Benchmark for Na3Ca3AlAs4 (P63mc)

Volume
- calculated, r2SCAN meta-GGA: 24.98 Å³/atom
- calculated, HSE06 hybrid DFT: 25.12 Å³/atom
- calculated, r²SCAN+rVV10: 24.68 Å³/atom
- experiment: 25.07 Å³/atom (diffraction)

Lattice constant a
- calculated, r2SCAN meta-GGA: 9.391 Å
- experiment: 9.399 Å (hexagonal)

Lattice constant c
- calculated, r2SCAN meta-GGA: 7.194 Å
- experiment: 7.21 Å (diffraction)